## 3C-carborundum in F-43m, +1% uniaxial strain along [110]
PW91 results
mean atomic volume: 10.6 Å^3/atom
experimental value: unstrained SiC (F-43m): volume = 10.35 Å³/atom (diffraction)